Computed values

At the r2SCAN+U level, NaO₉V₄ (No. 7) shows a bulk modulus of 53 GPa.

At the r2SCAN level, Al₂GaPd₅ (No. 139) shows a bulk modulus of 166 GPa.

According to r2SCAN+rVV10, BiS₂Sc₄ (No. 63) has a bulk modulus of 90 GPa.

According to r2SCAN+U, AgF₆Mn (No. 2) has a bulk modulus of 34 GPa.

According to r2SCAN, I₃La₃Sb (No. 214) has a bulk modulus of 28 GPa.

According to PBEsol, MnTa (No. 221) has a bulk modulus of 260 GPa.

As measured, LuO4V (I41/amd) has a bulk modulus of 147 GPa (powder, high-pressure X-ray diffraction in methanol-ethanol). At the r2SCAN level, zircon LuO₄V shows a bulk modulus of 151 GPa.

According to r2SCAN, Co₃Ru (No. 221) has a bulk modulus of 207 GPa.